DFT results

With HSE06@PBE, we obtain for a freestanding sheet of tetragonal PbSnO₂ (P4mm, no. 99) (2L) (remark: doubtful) an ionization potential of 6.0 eV. When HgSe (F-43m) is measured, the ionisation energy is 5.8 eV (photoelectric threshold). With r2SCAN+rVV10, we obtain for zinc-blende mercuric selenide(110) (8.7 Å thick film) an ionization potential of 5.5 eV. With DFT (r2SCAN), we obtain for the (100) surface of GeSiO4 (Cmmm) (6.1 Å film) an ionization potential of 8.6 eV. Calculations on monoclinic InAl₂AsSb₂(010) (Cm, no. 8) (8.7 Å thick film) with HSE06+D3(BJ) yield an ionization potential of 5.3 eV. Calculations on rhombohedral Y₂CoAgSb₂(11-20) (R3m, no. 160) (9.1 Å thick film) with DFT-PBEsol yield an ionization potential of 3.6 eV. With DFT-PBEsol, we obtain for orthorhombic CsYHgSe₃(110) (Cmcm, no. 63) (12.2 Å thick film) an ionization potential of 5.2 eV. Calculations on a freestanding sheet of tetragonal cadmium(II) chloride (P-4m2, no. 115) (5L) with PBE0@PBE yield an ionization potential of 9.2 eV. Calculations on monoclinic yttrium niobate(001) (P2/c, no. 13) (10.5 Å thick film) with HSE06@PBE yield an ionization potential of 8.4 eV. Experimentally, MoS2 (2H monolayer, P63/mmc) has an ionisation energy of 6.02 eV (monolayer, UPS). With optB88-vdW, we obtain for a sheet of 3R-MoS2 (R3m) (1 layer) an ionization potential of 6.1 eV. With HSE06@PBE, we obtain for beta-gallium(III) oxide(100) (C2/m, no. 12) (18.2 Å thick film) an ionization potential of 8.4 eV. Calculations on hexagonal LiCuS(11-20) (P6₃/mmc, no. 194) (7.8 Å thick film) with DFT-PBE yield an ionization potential of 5.4 eV. With PBE+D3, we obtain for tetragonal In₃Ga₂P₅(100) (I-4m2, no. 119) (8.2 Å thick film) an ionization potential of 5.3 eV.